When MgB2Te4 (space group I4/m) is calculated with HSE06 hybrid DFT, the computed direct band gap is 0.821 eV and the hole eff. mass (directional harmonic avg.) is 0.394 m_e.
When RbIBr2 (space group R-3m) (+2.4% uniaxial strain along [0001]) is calculated with r2SCANh+SOC, the computed direct band gap is 2.837 eV.
When C6H4F4Br2P2 (space group P-1) (at 3 GPa) is calculated with r2SCAN+rVV10+SOC, the computed direct band gap is 3.142 eV.
We ran DD-RSH-CAM on MgAsP (space group Pna2_1) and found that its computed direct band gap is 2.395 eV.
We ran HSE06 hybrid DFT on Zr2N2O (space group I4/mmm) (+1% biaxial strain in the (100) plane) and found that its computed direct band gap is 3.038 eV.
We ran HSE06 hybrid DFT on Cd6S5Se (space group R3m) and found that its computed direct band gap is 1.745 eV.
We ran HSE06 hybrid DFT on CaCu2SiTe3S (space group Pc) and found that its computed direct band gap is 2.337 eV and its optical transition energy (median) is 5.049 eV.
When ordered Ga0.5Al0.5P0.5As0.5 (space group Pmm2) is calculated with evGW0@r2SCAN, the computed direct band gap is 2.270 eV.
We ran HSE06+D3 on cinnabar (HgS) (space group P3_221) (at 0.5 GPa) and found that its computed direct band gap is 2.476 eV and its hole eff. mass (directional harmonic avg.) is 1.101 m_e. As measured, HgS (P3121) at ambient pressure has a band gap of 2.1 eV (red form).
When ordered Sn1.5SiGe0.5N4 (space group Cm) (at 5 GPa) is calculated with DD-RSH-CAM, the computed direct band gap is 2.926 eV.
When SrSn2Te3 (space group P-3m1) is calculated with rVV10+SOC, the computed direct band gap is 0.546 eV.
We ran DD-PBE0 on PbMoO4 (space group I41/amd) (on the lattice of BaMoO4) and found that its computed direct band gap is 5.397 eV.
We ran HSE06 hybrid DFT on YTaN2O (space group Fmmm) and found that its computed direct band gap is 1.939 eV and its hole eff. mass (directional harmonic avg.) is 0.360 m_e. When YTaN2O (alloy, Pnma) is measured, the band gap is 2.1 eV (diffuse reflectance).
When Sn4Ge10SiC (space group P1) (-0.75% biaxial strain in the (001) plane) is calculated with HSE06 hybrid DFT, the computed direct band gap is 0.201 eV.
We ran GW (G0W0 from PBE) on CO2 (space group Cmce) and found that its computed direct band gap is 11.03 eV.
When Hf4ZrSnN8 (space group Amm2) (+1.2% uniaxial strain along [010]) is calculated with HSE06 hybrid DFT, the computed direct band gap is 1.434 eV.